Formula & Space group & System & observed & Functional & Remark & Result \\
\hline
hexagonal Al2PCl & P-6m2, no. 187 & - & - & DFT (LDA) & - & DOS near EF (about ±0.2 eV) 0.277 states/eV per atom \\
tetragonal Fe2CoNi & P4/mmm, no. 123 & uniaxial [001] strain of -0.5% & - & DFT (PBE) & - & DOS near EF (about ±0.2 eV) 1.122 states/eV per atom; Fermi velocity averaged over the Fermi surface 2.471 10⁵ m/s; spin polarization around the Fermi energy -74.74 %; largest atomic spin magnetic moment 2.656 Bohr magnetons \\
tetragonal yttrium nickel borocarbide (YNi2B2C) & I4/mmm, no. 139 & uniaxial [001] strain of -2% & - & DFT (r2SCAN) & - & DOS near EF (about ±0.2 eV) 0.424 states/eV per atom \\
MnCuSSe & - & ultrathin sheet & - & DFT (PBEsol) & not the ground state & DOS near EF (about ±0.2 eV) 0.565 states/eV per atom; spin polarization around the Fermi energy 95.15 %; largest atomic spin magnetic moment 3.351 Bohr magnetons \\
InAuP2 & R3m & - & - & PW91 & - & DOS near EF (about ±0.2 eV) 0.542 states/eV per atom; Fermi velocity averaged over the Fermi surface 6.175 10⁵ m/s \\
tetragonal PbIn & I-4m2, no. 119 & - & - & DFT (PBE) & doubtful & DOS near EF (about ±0.2 eV) 0.642 states/eV per atom \\
monoclinic Pt3PdSi4 & Pm, no. 6 & (100)-plane biaxial strain: +1.2% & - & DFT (PBE) & - & DOS near EF (about ±0.2 eV) 0.237 states/eV per atom; elastic strain energy 3.930 meV per atom; average in-plane stress (tensile positive) 3.175 GPa \\
KVS2 & R3m & on the lattice of KVSe2 & - & vdW-DF2 & - & DOS near EF (about ±0.2 eV) 1.026 states/eV per atom; Fermi velocity averaged over the Fermi surface 0.906 10⁵ m/s; spin polarization around the Fermi energy 100 %; largest atomic spin magnetic moment 2.119 Bohr magnetons \\
FeCoPtNi & Pmm2 & +1.6% uniaxial strain along [010] & - & DFT (PBEsol) & - & DOS near EF (about ±0.2 eV) 1.022 states/eV per atom; Fermi velocity averaged over the Fermi surface 2.764 10⁵ m/s; spin polarization around the Fermi energy -61.06 %; largest atomic spin magnetic moment 2.753 Bohr magnetons; elastic strain energy 1.081 meV per atom; tension-positive uniaxial stress 2.067 GPa \\
Nb3Zr2N5 & R-3m & - & - & DFT (PBE) & - & DOS near EF (about ±0.2 eV) 0.421 states/eV per atom \\
tetragonal La2RuAlO6 & P4/mmm, no. 123 & P = 6 GPa & - & DFT (PBEsol) & - & DOS near EF (about ±0.2 eV) 0.341 states/eV per atom; spin polarization around the Fermi energy -5.13 %; largest atomic spin magnetic moment 0.115 Bohr magnetons \\
MoVS4 & - & ultrathin sheet, in-plane uniaxial ε = +1%, ⊥ shortest lattice translation & - & optB86b-vdW & - & DOS near EF (about ±0.2 eV) 0.536 states/eV per atom; elastic strain energy 0.912 meV per atom; uniaxial membrane stress (negative in compression) 1.079 N/m \\
B1 indium(III) phosphide & - & - & InP (F-43m): shear modulus = 34.3 GPa (isotropic average of measured elastic constants), Young's modulus = 95 GPa (polycrystal) & DFT (PBEsol) & - & DOS near EF (about ±0.2 eV) 0.520 states/eV per atom; Fermi velocity averaged over the Fermi surface 7.539 10⁵ m/s; polycrystalline shear modulus in the Voigt-Reuss-Hill approximation 40.13 GPa; Hill-averaged Young's modulus 104.2 GPa; C11 175.6 GPa; C12 41.20 GPa \\
TiN & P63/mmc & - & - & DFT (PBE) & - & DOS near EF (about ±0.2 eV) 0.444 states/eV per atom \\
orthorhombic HfVNbN3 & Imm2, no. 44 & - & - & DFT (PBEsol) & - & DOS near EF (about ±0.2 eV) 0.430 states/eV per atom \\
tetragonal RhNiCu & I4mm, no. 107 & - & - & DFT (PBE) & - & DOS near EF (about ±0.2 eV) 1.256 states/eV per atom; Fermi velocity averaged over the Fermi surface 2.779 10⁵ m/s; spin polarization around the Fermi energy -41.67 %; largest atomic spin magnetic moment 0.684 Bohr magnetons \\
trigonal Au2Ga2Se3Te & P3m1, no. 156 & - & - & PBE+D3(BJ) & - & DOS near EF (about ±0.2 eV) 0.358 states/eV per atom \\
WMo5 & P2/m & - & - & AM05 & - & DOS near EF (about ±0.2 eV) 0.579 states/eV per atom \\
orthorhombic BaCaAu2Si2 & Pmm2, no. 25 & uniaxial [001] strain of -4.5% & - & DFT (PBEsol) & - & DOS near EF (about ±0.2 eV) 0.575 states/eV per atom; tension-positive uniaxial stress -3.802 GPa \\
MnTe & P63/mmc & +2% uniaxial strain along [11-20] & MnTe (P63/mmc): ordered moment = 4.62 μB (for Mn, at 2 K, by neutron diffraction, on a single crystal) & TPSS & not the ground state & DOS near EF (about ±0.2 eV) 0.840 states/eV per atom; Fermi velocity averaged over the Fermi surface 3.740 10⁵ m/s; spin polarization around the Fermi energy -28.71 %; largest atomic spin magnetic moment 3.701 Bohr magnetons \\
trigonal TiTaTe4 & P-3m1, no. 164 & - & - & rev-vdW-DF2 & - & DOS near EF (about ±0.2 eV) 0.622 states/eV per atom \\
4H-elemental silver & - & - & - & DFT (r2SCAN) & - & DOS near EF (about ±0.2 eV) 0.259 states/eV per atom; Fermi velocity averaged over the Fermi surface 14.36 10⁵ m/s \\
Co2NBr & P3m1 & - & - & DFT (PBEsol) & doubtful & DOS near EF (about ±0.2 eV) 0.994 states/eV per atom; Fermi velocity averaged over the Fermi surface 1.746 10⁵ m/s; spin polarization around the Fermi energy -13.48 %; largest atomic spin magnetic moment 1.492 Bohr magnetons \\
rhombohedral InGaCuO4 & R3m, no. 160 & - & - & DFT (PBE) & - & DOS near EF (about ±0.2 eV) 0.293 states/eV per atom; spin polarization around the Fermi energy -88.66 %; largest atomic spin magnetic moment 0.624 Bohr magnetons \\